First-principles data

rock-salt GeSe [Fm-3m, no. 225] by DFT (r2SCAN) => shear modulus (Hill average) 48.62 GPa, Young's modulus (Hill average) 116.2 GPa, elastic constant C11 175.1 GPa, elastic constant C12 7.65 GPa, elastic constant C44 33.24 GPa, Poisson's ratio (Hill average) 0.195
Bi<sub>3</sub>SbTe<sub>6</sub> [C2/m, no. 12] by PET-OMat-S+D3(BJ) (machine-learned potential) => shear modulus (Hill average) 17.77 GPa, Young's modulus (Hill average) 46.04 GPa, highest zone-centre vibration of the computed cell 148.9 cm⁻¹, energy relative to the Pm order -0.669 meV/atom
rutile HfO2 [P42/mnm] by DFT (LDA) => shear modulus (Hill average) 105.6 GPa, Young's modulus (Hill average) 276.2 GPa, elastic constant C11 289.9 GPa, elastic constant C12 216.9 GPa, elastic constant C13 168.6 GPa; vs observed: HfO2 (P21/c): shear modulus = 109.2 GPa (powder, sonic resonance at room temperature); HfO2 (monoclinic, P21/c): Young's modulus = 240 GPa (298 K)
Sn₃SSeTe [P3m1] by PET-MAD-S 1.6 (machine-learned potential) => shear modulus (Hill average) 16.22 GPa, Young's modulus (Hill average) 41.24 GPa, elastic constant C11 70.87 GPa, elastic constant C12 23.62 GPa, elastic constant C13 23.66 GPa, elastic constant C33 25.81 GPa